According to r²SCAN, CoAg<sub>6</sub>Sn (P4/nmm) has a largest atomic moment of 2.14 μB and a size of the spin polarisation at Fermi level of 23 %.

According to r²SCAN, CuTiS<sub>2</sub> (P3m1) has a largest atomic moment of 0.78 μB, a magnetisation of 0.17 T, a size of the spin polarisation at Fermi level of 100 % and a lead of parallel spins over the best other order of 6 meV per magnetic atom.

At the r2SCAN+U level, Fe<sub>3</sub>GaO<sub>4</sub>F<sub>4</sub> (Pmc2<sub>1</sub>) shows a largest atomic moment of 3.92 μB, a magnetisation of 0.00 T and a lead of parallel spins over the best other order of -146 meV per magnetic atom.

According to r²SCAN, Ba<sub>4</sub>Zn<sub>3</sub>Fe<sub>2</sub>Si<sub>3</sub>O<sub>16</sub> (P2<sub>1</sub>) has a largest atomic moment of 3.56 μB and a lead of parallel spins over the best other order of -155.3 meV per magnetic atom.

At the r2SCAN+U+rVV10 level, CuAl2O4 (C2/m) shows a largest atomic moment of 0.70 μB, a magnetisation of 0.00 T and a lead of parallel spins over the best other order of -16 meV per magnetic atom.

At the r²SCAN level, MnZnCuCaSe4 (P3m1, no. 156) (remark: the magnetic order is undecided) shows a largest atomic moment of 4.26 μB, a magnetisation of 0.00 T, a size of the spin polarisation at Fermi level of 0.00 % and a lead of parallel spins over the best other order of -95 meV per magnetic atom.

According to r²SCAN, Zr<sub>2</sub>CrGe<sub>2</sub> (P4/mbm) (remark: the magnetic order is undecided) has a largest atomic moment of 3.06 μB, a magnetisation of 0.00 T, a size of the spin polarisation at Fermi level of 0.00 % and a lead of parallel spins over the best other order of -2 meV per magnetic atom.

At the r²SCAN level, Fe<sub>5</sub>NiRh<sub>3</sub>Ga (Amm2) shows a largest atomic moment of 3.30 μB, a magnetisation of 1.68 T, a size of the spin polarisation at Fermi level of 68 % and a lead of parallel spins over the best other order of 30 meV per magnetic atom.

Experimentally, Y2Mn2O7 (Fd-3m) has a saturation moment per atom of 0.4818 μB (powder, 5 K, magnetization versus field). According to r²SCAN, Y<sub>2</sub>Mn<sub>2</sub>O<sub>7</sub> (Fd-3m) has a largest atomic moment of 2.58 μB, a magnetisation of 0.58 T and a lead of parallel spins over the best other order of 1 meV per magnetic atom.

At the r2SCAN+U level, Mo<sub>2</sub>O<sub>5</sub> (C2/c) shows a largest atomic moment of 1.51 μB and a lead of parallel spins over the best other order of -1 meV per magnetic atom.

According to r²SCAN, Sr<sub>5</sub>CoP<sub>4</sub> (P-1) (remark: the magnetic order is undecided) has a largest atomic moment of 0.80 μB, a magnetisation of 0.03 T, a size of the spin polarisation at Fermi level of 44 % and a lead of parallel spins over the best other order of 0.0 meV per magnetic atom.

At the r²SCAN level, Hf<sub>4</sub>VC<sub>3</sub>P<sub>2</sub> (P-3m1) shows a largest atomic moment of 1.20 μB, a magnetisation of 0.00 T, a size of the spin polarisation at Fermi level of 0.00 % and a lead of parallel spins over the best other order of -76 meV per magnetic atom.

At the r2SCAN+rVV10 level, Bi<sub>2</sub>FeTe<sub>5</sub> (Pm) shows a largest atomic moment of 3.27 μB and a magnetisation of 0.00 T.

According to r²SCAN, VNiSi<sub>2</sub> (Pbam) (remark: the magnetic order is undecided) has a largest atomic moment of 0.70 μB, a magnetisation of 0.00 T, a size of the spin polarisation at Fermi level of 0.00 % and a lead of parallel spins over the best other order of -2 meV per magnetic atom.

According to r²SCAN, In<sub>2</sub>IrO<sub>5</sub> (C2/c) has a largest atomic moment of 0.45 μB, a magnetisation of 0.00 T and a lead of parallel spins over the best other order of -18 meV per magnetic atom.

At the r2SCAN+U level, V<sub>2</sub>MoO<sub>5</sub> (C2/c) shows a largest atomic moment of 1.43 μB, a magnetisation of 0.00 T and a lead of parallel spins over the best other order of -2 meV per magnetic atom.